BaCoSiO6 (space group P312, no. 149); LAK (remark: not the ground state); net spin moment 0.33 μB/atom
ordered Sr0.5Ca0.5O2 (space group C2, no. 5); r2SCAN; calculated lowest direct bandgap 4.062 eV
HgHfO3 (space group R-3c, no. 167); DSH; calculated E_gap 3.52 eV
HfTi2Au (space group P4/mmm, no. 123), using the HfZr2Au cell parameters; HSE06; minimum optical phonon frequency ω_min at the Γ point (imaginary modes negative) 30.21 1/cm
V3WGa2C2 (space group P3m1, no. 156); PET-OMat-S (machine-learned potential); formation energy from the elements -0.42 eV per atom
NiGaF6 (space group R-3, no. 148); PBEsol; electronic density of states near the Fermi level (within about 0.2 eV) 0.484 states/eV per atom; spin polarisation near the Fermi level 99.82 %; largest on-site spin moment 0.803 Bohr magnetons
TaNb3W2Zn2 (space group I4mm); PET-OMat-S (machine-learned potential); average volume per atom 16.8 A^3/atom
Zr2Si (space group I4/mcm, no. 140), -1.6% isotropic strain within the (001) plane; r2SCAN; average volume per atom 19.0 A^3/atom; vs measured: unstrained Zr2Si (I4/mcm): volume = 19.39 Å³/atom (diffraction)
B2Al4AsSb5 (space group P3m1, no. 156), +6.75% shear, axes [0001] and [1-100]; TPSS; calculated E_gap 0.00 eV
SrMgO2 (space group P4/nmm); SevenNet-l3i5 (machine-learned potential); average volume per atom 14.2 A^3/atom
ordered Cd0.75Zn0.25S0.5Te0.5 (space group Pmm2, no. 25); OFR2; electron effective mass m* 0.10 m₀
CuAgHgSiTe4 (space group I-4, no. 82); vdW-DF-cx; mixing energy relative to Cu2HgSiTe4 and Ag2HgSiTe4 in the I-42m structure -0.965 meV atom⁻¹